Simulation summary

Within r²SCAN+rVV10, C4H10O6Zn (#15) is found to have an EFG Vzz (Zn) of 3.79 ×10²¹ V/m², a Zn quadrupolar asymmetry parameter ηQ of 0.09, a magnitude of the Zn quadrupole coupling constant of 11.2 MHz and a highest NQR transition frequency for Zn of 3.35 MHz.
Within r2SCAN meta-GGA, Zr2IrZn (#38) is found to have an EFG Vzz (Zn) of 4.74 ×10²¹ V/m², a Zn quadrupolar asymmetry parameter ηQ of 0.48, a magnitude of the Zn quadrupole coupling constant of 14.0 MHz and a highest NQR transition frequency for Zn of 4.02 MHz.
Within r²SCAN+U, RbCaNpBr6 (#163) is found to have a mean Bader charge on rubidium atoms of 0.88 e, a mean Bader charge on calcium atoms of 1.57 e, a mean Bader charge on neptunium atoms of 2.01 e and a mean Bader charge on bromine atoms of -0.74 e.
Hf4Co2In4Sn (#10) was studied in r2SCAN meta-GGA, where its N_5d(EF) of Hf in states/(eV·Hf atom) equals 0.54, its N_3d(EF) of Co in states/(eV·Co atom) equals 0.37, its N_5s(EF) of In in states/(eV·In atom) equals 0.033, its N_5p(EF) of In in states/(eV·In atom) equals 0.16, its N_5s(EF) of Sn in states/(eV·Sn atom) equals 0.041 and its N_5p(EF) of Sn in states/(eV·Sn atom) equals 0.17.
C10H18AgN3O6 (#2) was studied in r²SCAN+rVV10, where its shortest Ag–N distance equals 2.21 Å.
CmPoCl (#62) was studied in r²SCAN+rVV10, where its magnitude of the Cm spin magnetic moment with spin-orbit coupling equals 6.63 μB.
Within r2SCAN meta-GGA, Ti2TaPt (#40) is found to have a compression modulus of 194 GPa.
ordered Ta1.5Nb0.5W (#123) was studied in r2SCAN meta-GGA (remark: metallic, and in good metals electrons carry most of the heat), where its electronic thermal conductivity κe at 300 K estimated using the Wiedemann-Franz law equals 53 W m⁻¹ K⁻¹, its B/G equals 3.79, its P-wave velocity VP equals 4.36 km s⁻¹, its S-wave velocity VS equals 1.92 km s⁻¹, its average speed of sound equals 2.17 km s⁻¹, its Debye temp. equals 250 K and its minimum lattice thermal conductivity κ_min equals 0.68 W m⁻¹ K⁻¹.
Within r2SCAN meta-GGA, CaMg14Al (#38) is found to have an electronic DOS at the Fermi energy of 0.44 per eV per atom.
ScP3O9 (#9) was studied in r²SCAN shifted to the HSE06 gap, where its direct absorption onset at α = 1 μm⁻¹ equals 7.44 eV, its calculated excess of the optical onset over the energy gap equals 0.05 eV, its direct absorption onset at α = 10 μm⁻¹ equals 7.56 eV, its 589 nm absorption coefficient due to k-conserving transitions equals 0.00 per μm and its ideal solar cell efficiency η (thickness L = 0.5 μm, direct absorption) equals 0.0 %.
C6H5O2N (P-1) was studied in r²SCAN+rVV10, where its VB1–VB2 splitting equals 0.05 eV.
CuAg8 (C2/m) was studied in r2SCAN meta-GGA, where its n(Cu 3d) per atom summed over filled states equals 9.8, its mean energy of the filled copper 3d states measured from the Fermi level equals -2.39 eV, its n(Ag 4d) per atom summed over filled states equals 9.9 and its mean energy of the filled silver 4d states measured from the Fermi level equals -4.81 eV.
Within r2SCAN meta-GGA, BaCu2F8 (P-1) is found to have a net magnetization of 0.30 T.
Within r2SCAN meta-GGA, BaPdP2O7 (#62) is found to have an elastic stiffness constant C11 of 98.8 GPa, an elastic stiffness constant C12 of 40.0 GPa, an elastic stiffness constant C13 of 12.3 GPa, an elastic stiffness constant C22 of 53.8 GPa, an elastic stiffness constant C23 of 11.5 GPa and an elastic stiffness constant C33 of 47.8 GPa.
Within r²SCAN+U, CsCeCrO4 (#74) is found to have a mean Cr spin magnetic moment including the spin polarization it induces of 3 μB.
U2Mo3Ge4 (#14) was studied in r2SCAN meta-GGA, where its electronic DOS at the Fermi energy equals 0.72 per eV per atom.
ordered W0.875Mo0.125 (#166) was studied in r2SCAN meta-GGA, where its total DOS at the Fermi energy calculated with SOC equals 0.38 per eV per atom.
Sc4Rh5Cu (P4/mmm) was studied in r2SCAN meta-GGA, where its mean Bader charge on scandium atoms equals 1.56 e, its mean Bader charge on rhodium atoms equals -1.26 e and its mean Bader charge on copper atoms equals 0.05 e.
C9H11N3O4 (#4) was studied in r²SCAN+rVV10, where its n(C 2p) per atom summed over filled states equals 2.4, its mean energy of the filled carbon 2p states measured from the valence band edge equals -5.64 eV, its n(H 1s) per atom summed over filled states equals 0.5, its mean energy of the filled hydrogen 1s states measured from the valence band edge equals -7.14 eV, its n(O 2p) per atom summed over filled states equals 4.6 and its mean energy of the filled oxygen 2p states measured from the valence band edge equals -3.99 eV.
Within r2SCAN meta-GGA, Ca3Al2Ge3 (Cmcm) is found to have a mean Bader charge on calcium atoms of 1.35 e, a mean Bader charge on aluminum atoms of 1.36 e and a mean Bader charge on germanium atoms of -2.26 e.
Mg2Ga7 (#162) was studied in r2SCAN meta-GGA, where its C_abs/V of a small sphere in water (400–700 nm) equals 5.2 μm²/μm³ and its C_abs/V of a small sphere in water (700–1350 nm) equals 1.7 μm²/μm³.
VCrFeAl (#216) was studied in r2SCAN meta-GGA, where its elastic stiffness constant C11 equals 265 GPa, its elastic stiffness constant C12 equals 111 GPa and its elastic stiffness constant C44 equals 127 GPa.
Within HSE06 hybrid DFT, RbPaTiO5 (#15) is found to have a calculated band gap of 5.1 eV.
RbZn4P3 (#123) was studied in HSE06 hybrid DFT, where its calculated band gap equals 1.0 eV.
BaPt2Al (R-3m) was studied in r2SCAN meta-GGA, where its ε2^inter(3 eV) equals 8.5 and its ε2^inter(5 eV) equals 4.0.
Rb2LiAs (#63) was studied in r²SCAN+rVV10, where its shortest Li–As distance equals 2.47 Å and its dNN(Rb–Rb) equals 3.51 Å.
NpI4 (C2/c) was studied in r²SCAN+rVV10, where its mean atomic volume equals 44 Å³/atom.
YRh2Al9 (#141) was studied in r2SCAN meta-GGA, where its reflectivity for light of wavelength 450 nm equals 59 %, its reflectivity for light of wavelength 550 nm equals 62 %, its reflectivity for light of wavelength 633 nm equals 61 % and its reflectivity for light of wavelength 650 nm equals 61 %.
Ca6Ag2P (#14) was studied in r2SCAN meta-GGA, where its mean atomic volume equals 32 Å³/atom.
Within r²SCAN+rVV10, K2In2Te3 (#12) is found to have a VB1–VB2 splitting of 0.50 eV.
Within r2SCAN meta-GGA, CoIrZnGe (F-43m) is found to have a shortest Co–Ge distance of 2.56 Å, a shortest Co–Zn distance of 2.56 Å and a shortest Ir–Zn distance of 2.56 Å.
matlockite-type BaBrF (#129) was studied in r²SCAN+rVV10, where its elastic stiffness constant C11 equals 74.4 GPa, its elastic stiffness constant C12 equals 27.9 GPa, its elastic stiffness constant C13 equals 35.9 GPa, its elastic stiffness constant C33 equals 58.0 GPa, its elastic stiffness constant C44 equals 22.0 GPa and its elastic stiffness constant C66 equals 27.6 GPa. As measured, BaBrF (P4/nmm) has a C11 of 71.3 GPa (sound velocities), a C12 of 25 GPa (sound velocities), a C13 of 34.3 GPa (sound velocities), a C33 of 55.4 GPa (sound velocities), a C44 of 20.9 GPa (sound velocities) and a C66 of 24.7 GPa (sound velocities).